DFT results

With mTASK, we obtain for TiNbF6 (Fm-3m) a highest spin magnetic moment among all atomic sites of 1.725 μ_B.

With TM, we obtain for Li2RuBr6 (R-3) a highest spin magnetic moment among all atomic sites of 1.359 μ_B.

Calculations on La2GaFeO6 (R-3) with LDA (VWN) (remark: not the ground state) yield a highest spin magnetic moment among all atomic sites of 3.888 μ_B.

Calculations on cubic MnZrF6 (Fm-3m) with r2SCAN+rVV10 yield a highest spin magnetic moment among all atomic sites of 4.433 μ_B.

With LDA+U, we obtain for Al3VO4Cl4 (Fmm2) a highest spin magnetic moment among all atomic sites of 1.915 μ_B.

With r2SCANh, we obtain for SrTiF5 (C2/c) a highest spin magnetic moment among all atomic sites of 0.763 μ_B.

Calculations on Mn3ZnS2Te2 (Pm) (shear strain of +2.4% between the [001] and [010] directions) with r2SCAN yield a highest spin magnetic moment among all atomic sites of 4.387 μ_B, an energy relative to the unstrained structure of 0.557 meV atom⁻¹ and a shear stress of 0.294 GPa.

With PBEsol+SOC, we obtain for Cd2MnS3 (P63mc) (under biaxial strain of +3% in the (11-20) plane) (remark: not the ground state) a highest spin magnetic moment among all atomic sites of 4.353 μ_B and a highest atom-resolved orbital moment mL in absolute value of 0.002 μ_B.

Calculations on Mg3MnO4 (Pm-3m) with r2SCAN+rVV10 yield a highest spin magnetic moment among all atomic sites of 4.245 μ_B.

Experiment gives LiCrO2 (R-3m) an ordered moment of 2.68 μB (for Cr, neutron diffraction). With HSE06, we obtain for layered LiCrO2 (R-3m) a highest spin magnetic moment among all atomic sites of 2.613 μ_B.

With AM05, we obtain for Ba2CrTaSO5 (I4mm) (remark: not the ground state) a highest spin magnetic moment among all atomic sites of 2.777 μ_B.

Calculations on GdTaO4 (P2/c) (-1% biaxial strain in the (001) plane) with PBEsol+SOC yield a highest spin magnetic moment among all atomic sites of 6.741 μ_B and a highest atom-resolved orbital moment mL in absolute value of 0.014 μ_B.